DFT results

Compound & Space group & Method & Remark & Result & experiment \\
\hline
BiPr$_3$O$_4$Br$_4$ & P4mm, tetragonal & hybrid DFT (HSE06) & 4f levels left out & theoretical minimum direct band gap 4.80 eV; theoretical band gap in the presence of spin-orbit coupling 4.06 eV & - \\
Zr$_2$HfN$_4$ & Pnma, orthorhombic & r²SCANh & - & theoretical minimum direct band gap 1.26 eV; theoretical band gap in the presence of spin-orbit coupling 1.18 eV; calculated density 8.29 g/cc; energy above the convex hull of competing phases 80 meV per atom & - \\
Sr$_2$CaP$_2$O$_8$ & R-3m, rhombohedral & hybrid DFT (HSE06) & - & theoretical minimum direct band gap 7.58 eV; theoretical band gap in the presence of spin-orbit coupling 7.40 eV & - \\
Ca$_2$Ge$_3$O$_8$ & C2/m, monoclinic & hybrid DFT (HSE06) & - & theoretical minimum direct band gap 5.34 eV & - \\
Al$_2$ZnS$_4$ & I-4, tetragonal & hybrid DFT (HSE06) & - & theoretical minimum direct band gap 4.29 eV & - \\
NiCaSi$_2$O$_6$ & C2/c, monoclinic & r²SCANh & - & theoretical minimum direct band gap 5.32 eV; calculated density 3.84 g/cc; energy above the convex hull of competing phases -14 meV per atom & - \\
Ag2Ga2Se3S & C2 & hybrid DFT (HSE06) & - & theoretical minimum direct band gap 1.59 eV; calculated density 5.35 g/cc; energy above the convex hull of competing phases 3 meV per atom & - \\
CuAg$_2$PSe$_4$ & I-4, tetragonal & hybrid DFT (HSE06) & - & theoretical minimum direct band gap 1.29 eV & - \\
GaScSr$_2$O$_5$ & Ima2, orthorhombic & hybrid DFT (HSE06) & - & theoretical minimum direct band gap 4.53 eV; theoretical band gap in the presence of spin-orbit coupling 4.53 eV; calculated density 4.82 g/cc; energy above the convex hull of competing phases -26 meV per atom & - \\
AgGeSiP3 & Cm & hybrid DFT (HSE06) & - & theoretical minimum direct band gap 0.40 eV; theoretical band gap in the presence of spin-orbit coupling 0.30 eV & - \\
AgIn2AsSe2 & I-4m2 & hybrid DFT (HSE06) & - & theoretical minimum direct band gap 0.54 eV; theoretical band gap in the presence of spin-orbit coupling 0.45 eV & - \\
Sc$_2$CaO$_4$ & Fd-3m, cubic & hybrid DFT (HSE06) & - & theoretical minimum direct band gap 5.82 eV & - \\
RuYO$_3$ & Pnma, orthorhombic & hybrid DFT (HSE06) & - & theoretical minimum direct band gap 1.84 eV; calculated density 6.96 g/cc; energy above the convex hull of competing phases 42 meV per atom & band gap = 0.07 eV (temperature dependence of resistivity) \\
PdGdKO$_3$ & C2/m, monoclinic & hybrid DFT (HSE06) & - & theoretical minimum direct band gap 2.71 eV; theoretical band gap in the presence of spin-orbit coupling 2.37 eV; calculated density 6.40 g/cc; energy above the convex hull of competing phases -19 meV per atom & - \\
InHg$_2$CuSe$_4$ & I-42m, tetragonal & hybrid DFT (HSE06) & - & theoretical minimum direct band gap 0.25 eV; theoretical band gap in the presence of spin-orbit coupling 0.15 eV & - \\
Mo$_5$Cu$_4$O$_{17}$ & P-1, triclinic & hybrid DFT (HSE06) & - & theoretical minimum direct band gap 1.70 eV & - \\